Crystal, Symmetry, System, Functional, Remark, Result, measured
Mn5Si, Cmmm, at 4 GPa, DFT (PBEsol), -, mean density of states in a window of roughly ±0.2 eV centred on EF 1.203 states/eV per atom; spin polarization around the Fermi energy 39.80 %; maximum spin magnetic moment on a single atom 2.091 μ_B, -
SiGe, P-6m2, biaxially strained by +1% in the (0001) plane, OFR2, -, calculated electronic band gap 0.50 eV, "Si0.5Ge0.5 (alloy, amorphous): optical gap = 1.43 eV (film, hydrogenated a-Si,Ge:H, about 50 at.% Ge, magnetron sputtered, Tauc plot)"
Rb2CaMgF6, Fm-3m, at 3 GPa, DFT-LDA, -, V/N 13.9 Å³ per atom, -
RbAuS2, P4/mbm, -, hybrid DFT (HSE06), -, calculated electronic band gap 2.16 eV, -
ZrMg2Ga, I4/mmm, at the lattice parameters of ZrIn2Ga, hybrid DFT (HSE06), -, mean density of states in a window of roughly ±0.2 eV centred on EF 0.821 states/eV per atom; avg. Fermi velocity vF 3.824 10⁵ m/s, -
In3AlP3Sb, R3m, -, MACE-MPA-0 (machine-learned potential), -, bulk modulus 61 GPa, -
CrAg5, Cmmm, -, r²SCAN+rVV10, -, total magnetic moment per atom 0.00 μ_B/atom, -
LaRhBiO6, P312, -, MACE-MPA-0 (machine-learned potential), -, Hill shear modulus 37.73 GPa; VRH Young's modulus 102.0 GPa; stiffness matrix element C11 185.0 GPa; stiffness matrix element C12 109.4 GPa; stiffness matrix element C13 87.09 GPa; stiffness matrix element C33 129.8 GPa, -
TiRuNi2, P4/mmm, -, OFR2, -, mean density of states in a window of roughly ±0.2 eV centred on EF 1.139 states/eV per atom; avg. Fermi velocity vF 2.427 10⁵ m/s, -
FeGa2Te4, P-42m, "-3.6% uniaxial strain along [001], other dimensions held", DFT (r2SCAN), not the ground state, lowest optical phonon frequency at Γ (imaginary shown as negative) 54.67 cm⁻¹, -
Y2Mn3NiGe4, C222, -, DFT (PBEsol), -, formation energy from the elements -0.56 eV atom⁻¹, -
CsK2Cu3As2, R-3m, at 4 GPa, DFT (PBEsol), -, lowest optical phonon frequency at Γ (imaginary shown as negative) 72.21 cm⁻¹, -
Sn2Te2SeS, Pm, -, DFT (PBEsol), -, ρ(300 K) 117.5 μΩ·cm, -
Au2N2C2SO, Pm, -, TPSSh, -, calculated Eg (direct) 3.028 eV, -
BiTeF, P6_3mc, -, optPBE-vdW, -, directionally averaged hole effective mass (harmonic mean) 0.489 m_0, -
Li2MgZnAs2, P-4m2, -, hybrid DFT (HSE06), -, calculated electronic band gap 1.60 eV, -
brookite TiO2, -, -1.6% axial strain in the [001] direction, DFT (r2SCAN), without LO-TO splitting, highest Γ-point phonon frequency 872 cm⁻¹, "unstrained TiO2 (rutile, P42/mnm): highest zone-centre phonon = 826 cm⁻¹ (B2g, highest Raman-active mode)"
Na2O, P4_2/mnm, -, DFT-LDA, -, V/N 15.6 Å³ per atom, Na2O (Fm-3m): volume = 14.25 Å³/atom (diffraction)
Ti3Zr, Cmmm, -, DFT (r2SCAN), -, V/N 18.9 Å³ per atom, -
Zn3Al, I4/mmm, -, hybrid DFT (HSE06), -, mean density of states in a window of roughly ±0.2 eV centred on EF 0.277 states/eV per atom; avg. Fermi velocity vF 14.46 10⁵ m/s, -
Rb3AgO2, Ibam, -, DFT (PBEsol), -, V/N 23.4 Å³ per atom, Rb3AgO2 (P212121): volume = 24.55 Å³/atom (diffraction)
Na2MgSiSe4, I-42m, -, N12, -, stiffness matrix element C13 13.42 GPa; stiffness matrix element C33 89.85 GPa; stiffness matrix element C44 12.44 GPa; Hill-averaged Poisson ratio 0.293; vL (polycrystal) 3.543 km/s; aggregate shear-wave velocity VS 1.918 km/s, -
Ta7Pt, I4/mmm, -, DFT (r2SCAN), -, lowest optical phonon frequency at Γ (imaginary shown as negative) 101.8 cm⁻¹, -
Ta2Mn2IrRh3, Fmmm, -, DFT (r2SCAN), doubtful: it relaxed to a cell whose proportions differ from the given one's by over 8%, total magnetic moment per atom 0.97 μ_B/atom, -